First-principles data

## hexagonal La2O3, uniaxially strained by -1.5% along [11-20]
r2SCAN+D3(BJ)-ATM results
direction-averaged optical dielectric constant: 4.444
n_avg (long-wavelength limit, mean over directions): 2.108
measured: unstrained La2O3 (P-3m1): electronic permittivity 4 (from refractive index squared), refractive index 1.89 (at 2000 nm)

## CdHOBr in P63mc, biaxial ε∥ = +3%, (0001) plane
AM05 results
direction-averaged optical dielectric constant: 4.261
n_avg (long-wavelength limit, mean over directions): 2.064
double refraction (ne − no): -0.077

## Ga2SeTe2 in Cc, -1.5% (010) biaxial strain, out-of-plane dimension fixed
PBEsol results
remark: doubtful
direction-averaged optical dielectric constant: 10.30
n_avg (long-wavelength limit, mean over directions): 3.210

## Si2S3O in C2
GAM results
direction-averaged optical dielectric constant: 4.002
n_avg (long-wavelength limit, mean over directions): 2.000

## Ba2HfS4 in I4/mmm, biaxial ε∥ = -1.5%, (001) plane
HLE16 results
remark: doubtful
direction-averaged optical dielectric constant: 5.825
n_avg (long-wavelength limit, mean over directions): 2.414

## Mg4Zn4Se3S5 in P1
PBEsol results
direction-averaged optical dielectric constant: 5.307
n_avg (long-wavelength limit, mean over directions): 2.304

## cadmoselite (CdSe), uniaxially strained by -0.75% along [11-20]
r²SCAN results
remark: doubtful
direction-averaged optical dielectric constant: 6.402
κl,avg (300 K): 7.827 W/(m·K)
κph(300 K) perpendicular to the c axis: 7.654 W/(m·K)
lattice thermal conductivity κL along c at 300 K: 8.171 W/(m·K)
isotropic average of the lattice thermal conductivity tensor at 300 K in the absence of isotopic disorder: 8.025 W/(m·K)
n_avg (long-wavelength limit, mean over directions): 2.530
measured: CdSe (hexagonal, P63mc): thermal conductivity 6.9 W/(m K) (single crystal, along c, undoped); unstrained CdSe (P63mc): electronic permittivity 6.4, thermal conductivity 9 W/(m K) (295 K), refractive index 2.45; unstrained CdSe (hexagonal, point group 6mm, P63mc): thermal conductivity 6.2 W/(m K) (single crystal, in the basal plane, 293 K)

## Ba2Al3InO8 in P3
r²SCAN results
direction-averaged optical dielectric constant: 3.022
n_avg (long-wavelength limit, mean over directions): 1.738
double refraction (ne − no): -0.021

## N2H8AtCl in F-43m
PBEsol results
direction-averaged optical dielectric constant: 3.429
n_avg (long-wavelength limit, mean over directions): 1.852
double refraction (ne − no): 0.000

## SrLaPSe in R3m, biaxial ε∥ = -0.8%, (0001) plane
PBEsol results
remark: doubtful
direction-averaged optical dielectric constant: 9.137
n_avg (long-wavelength limit, mean over directions): 3.023

## NaKAuP in Ama2
r²SCAN results
remark: doubtful
direction-averaged optical dielectric constant: 7.418
n_avg (long-wavelength limit, mean over directions): 2.724

## MgZrIrIn in F-43m, uniaxially strained by -3% along [110]
PBEsol results
remark: doubtful
direction-averaged optical dielectric constant: 20.51
n_avg (long-wavelength limit, mean over directions): 4.529

## Sr4As2O in I4mm
PBEsol results
remark: doubtful
direction-averaged optical dielectric constant: 8.054
n_avg (long-wavelength limit, mean over directions): 2.838

## CsNaOsO4 in I-4, -1% biaxial strain in the (100) plane
PBEsol results
remark: doubtful
direction-averaged optical dielectric constant: 2.653
n_avg (long-wavelength limit, mean over directions): 1.629

## Mg2SiTe2Se2 in Fmm2
PBEsol results
direction-averaged optical dielectric constant: 6.062
n_avg (long-wavelength limit, mean over directions): 2.462

## orthorhombic BaSi2, uniaxially strained by -3% along [010], zero transverse strain
PBEsol results
remark: doubtful
direction-averaged optical dielectric constant: 14.90
n_avg (long-wavelength limit, mean over directions): 3.860

## Ag2AcLaSe4 in P2/m
PBEsol results
direction-averaged optical dielectric constant: 9.761
n_avg (long-wavelength limit, mean over directions): 3.124

## RbKAuP in Ama2
r²SCAN results
remark: doubtful
direction-averaged optical dielectric constant: 5.953
n_avg (long-wavelength limit, mean over directions): 2.440

## Be3Zn2SeTe4 in R3m, -2.25% uniaxial strain along [11-20]
PBEsol results
remark: doubtful
direction-averaged optical dielectric constant: 7.860
n_avg (long-wavelength limit, mean over directions): 2.804

## chalcopyrite ZnSiP2 in I-42d, -3% uniaxial strain along [110], other dimensions held
PBEsol results
remark: doubtful
direction-averaged optical dielectric constant: 10.85
n_avg (long-wavelength limit, mean over directions): 3.294
measured: unstrained ZnSiP2 (I-42d): electronic permittivity 9.68 (along c, 300 K, infrared reflectivity), refractive index 3.31 (at 600 nm, in the basal plane, 300 K)

## Ba2ZrPbO6 in Fm-3m
PBEsol results
direction-averaged optical dielectric constant: 5.216
n_avg (long-wavelength limit, mean over directions): 2.284
double refraction (ne − no): 0.000

## Tl2HSBr in P21/m
r²SCAN results
direction-averaged optical dielectric constant: 5.632
n_avg (long-wavelength limit, mean over directions): 2.373

## Mg2Zn2S3Se in P3m1, uniaxially strained by -1% along [11-20]
SOGGA results
direction-averaged optical dielectric constant: 5.333
n_avg (long-wavelength limit, mean over directions): 2.309

## LiAgIn2Te4 in I-4, with the lattice vectors of LiAgGa2Te4
PBEsol results
remark: doubtful
direction-averaged optical dielectric constant: 9.231
n_avg (long-wavelength limit, mean over directions): 3.038